PBE+U predicts that K2O6TaV [Amm2, #38] (-2.25% biaxial strain in the (001) plane) has a conduction-band effective mass of 0.75 m_e.
HSE06@PBE predicts that MoO9W2 [Cmmm, #65] (+2% biaxial strain in the (001) plane) has a theoretical VBM–CBM gap of 1.83 eV.
MACE-MPA-0 (machine-learned potential) gives RuTaW [Amm2, #38] a G_H of 77.51 GPa, a Young's modulus E in the Hill approximation of 211.9 GPa, a ν (Hill average) of 0.367, a longitudinal sound velocity v_l (polycrystalline) of 4.785 km/s, a polycrystalline shear wave velocity of 2.192 km/s and an elastic-constant Debye temperature T_D of 291.9 K.
DFT-PBEsol gives Bi2O3 [Fdd2, #43] (+2% biaxial strain in the (010) plane, other dimensions held) (remark: doubtful) a longest O bond length in the first coordination shell of 2.260 Å.
When GaP0.25As0.75 (alloy, F-43m) is measured, the band gap is 1.72 eV (film, photoluminescence). DFT-PBEsol predicts that ordered GaP0.25As0.75 [Pm, #6] (at 1.5 GPa) has a theoretical minimum direct band gap of 0.766 eV.
PET-OMat-S (machine-learned potential) gives TaZr [Pm-3m, #221] a G_H of 8.64 GPa, a Young's modulus E in the Hill approximation of 25.29 GPa, an energy relative to the P-3m1 phase of -37.15 meV per atom and a ν (Hill average) of 0.464.
SevenNet-l3i5 (machine-learned potential) gives AlCu2Rh [P2/m, #10] (on the lattice of AlAgCu2) (remark: without LO-TO splitting) a highest Γ-point phonon frequency of 257 cm-1.
DFT-PBEsol gives ordered Sn0.5Si0.5O2 [P2, #3] (at 3 GPa) a theoretical VBM–CBM gap of 2.06 eV.
In experiments on unstrained O4TaY (C2/c), the band gap is 5.0 eV (transmittance). HSE06@PBE predicts that M'-O4TaY [P2/c, #13] (-1.5% biaxial strain in the (100) plane) has a theoretical minimum direct band gap of 6.356 eV.
GW (G₀W₀@PBE) gives HfO6Pb2Ti [R3m, #160] a theoretical VBM–CBM gap of 3.84 eV.
As measured, C (Fd-3m) has a static permittivity of 5.5 (diamond, 298 K). DFT-PBEsol predicts that cubic diamond (C) has a static k value of 5.8.
When F5Li2Mn (C2/c) is measured, the volume is 10.62 Å³/atom (diffraction). PBE+U predicts that F5Li2Mn [C2/c, #15] has an atomic volume of 11.1 A^3/atom.
DFT-PBEsol gives CHf5N4 [R-3m, #166] a DOS near E_F (about ±0.2 eV) of 0.291 states/eV per atom.
HSEsol gives B1 CeTe a theoretical VBM–CBM gap of 0.00 eV.
DFT-PBE gives N4O8Zr7 [P-1, #2] an atomic volume of 12.5 A^3/atom.
DFT-PBE predicts that GeN4Si2 [Pm, #6] (+4.5% shear strain between [010] and [100]) has a conduction-band effective mass of 0.41 m_e.